First-principles data

B2 RhAl in Pm3̄m, #221, -2% biaxial strain in the (111) plane; PET-OMat-S (machine-learned potential) (remark: without LO-TO splitting); highest optical phonon frequency at Γ 305 cm⁻¹
Ga₅AlPSb₅ in P3m1, #156; DFT-PBEsol (remark: without LO-TO splitting); highest optical phonon frequency at Γ 336 cm⁻¹
3R-TaSe₂, at 6 GPa; vdW-DF-cx (remark: without LO-TO splitting); highest optical phonon frequency at Γ 261 cm⁻¹
ScGaZnO₄ in R3m, #160, +0.75% biaxial strain in the (0001) plane; DFT-PBEsol (remark: without LO-TO splitting); highest optical phonon frequency at Γ 647 cm⁻¹
wurtzite InAs in P63mc, +2% uniaxial strain along [11-20], other dimensions held; DFT (LDA) (remark: without LO-TO splitting); highest optical phonon frequency at Γ 214 cm⁻¹; vs lab value: InAs (P63mc): highest zone-centre phonon = 217.2 cm⁻¹ (nanostructure, 78 K, Raman scattering)
La₃ZnIn₂ in P4/mmm, #123, +2.25% biaxial strain in the (001) plane, other dimensions held; DFT-PBEsol (remark: without LO-TO splitting); highest optical phonon frequency at Γ 109 cm⁻¹
LuHfN in P-6m2, on the lattice of ScHfN; hybrid DFT (HSE06) (remark: without LO-TO splitting); highest optical phonon frequency at Γ 604 cm⁻¹
AuPd₂ in Immm, #71; PET-OMAD-S (machine-learned potential) (remark: without LO-TO splitting); highest optical phonon frequency at Γ 182 cm⁻¹